First-principles data

crystal; space group; system; functional; V/N [Å³ per atom]; experiment
tetragonal sodium tetrachlorozincate; I-42d; -; r2SCAN+rVV10; 25; -
K2TlBiCl6; Fm-3m; -; r2SCAN+rVV10; 36; -
tetragonal Ni2H (nickel hydride); P4/nmm; -; r²SCAN; 8; -
orthorhombic Rb2NaLaSb2 (rubidium sodium lanthanum antimonide); Ibam; -; r²SCAN; 42; -
cubic double perovskite Ba2ZnUO6; -; -; r2SCAN+U; 15; -
tetragonal zirconium silicon telluride; P4/nmm; -; GGA-PBE; 23; volume 21.58 Å³/atom (diffraction)
cubic Cs2TlScF6 (cesium thallium scandium fluoride); Fm-3m; -; r²SCAN; 21; -
TlYI4; P-1; -; r²SCAN; 45; -
monoclinic Na2Zn2Si2O7; C2; -; r²SCAN; 13; -
orthorhombic Ra4CrO5 (radium chromium oxide); Cmcm; -; r2SCAN+U+rVV10; 21; -
NaCrFeP2; P4/nmm; -; r²SCAN; 15; -
rhombohedral NdAlH6 (neodymium aluminum hydride); R-3; -; r²SCAN; 9; -
tetragonal W2Co5Al3 intermetallic; I4/m; -; r²SCAN; 12; -
CsAlGeSi4; I-4m2; -; r²SCAN; 24; -
tetragonal SrCaSeS; P4/mmm; -; vdW-DF-cx; 26; -
C2N2S2ClF3; P-1; -; r2SCAN+D4; 16; -
rhombohedral Rb3Ag3As2 (rubidium silver arsenide); R-3m; -; GGA-PBE; 31; -
rhombohedral Ti2Co4CdSn intermetallic; R-3m; -; GGA-PBEsol; 13; -
orthorhombic cobalt dioxide; Pnnm; -; r2SCAN+rVV10; 8; CoO2 (Cm): volume 10.12 Å³/atom (diffraction)
orthorhombic boron phosphate; C2221; -; HSE; 10; BPO4 (P3121): volume 9.48 Å³/atom (diffraction)
cubic MnNi6AlH (manganese nickel aluminum hydride); F-43m; -; r²SCAN; 10; -
orthorhombic LuAcS3 (lutetium actinium sulfide); Pnma; -; r2SCAN+rVV10; 24; -
tetragonal lithium manganese(III) oxide; I41/amd; -; r2SCAN+U; 9; LiMnO2 (Pmmn): volume 9.17 Å³/atom (diffraction)
triclinic Lu2NbO5(OH); P1; nonmagnetic calculation; r²SCAN; 11; -
CdZnCr4Se8; F-43m; -; r²SCAN; 22; -
monoclinic Tl4ZrO4 (thallium zirconium oxide); C2/m; -; r2SCAN+rVV10; 19; -
tetragonal Sr2GaNbO6 (strontium gallium niobium oxide); I4/m; -; HSE; 12; -
orthorhombic cesium copper tribromide; C2221; -; r2SCAN+rVV10; 30; volume 30.98 Å³/atom (diffraction)
orthorhombic Sr2MnIF5; Immm; -; HSE; 18; -
orthorhombic rubidium tetrachlorochromate(II); Cmce; -; r2SCAN+U; 30; Rb2CrCl4 (I4/mmm): volume 29.78 Å³/atom (diffraction)
Fe3GaGe2; P6/mmm; -; r²SCAN; 15; -
tetragonal SrRh2Si2 (strontium rhodium silicide); I4/mmm; nonmagnetic calculation; r²SCAN; 18; -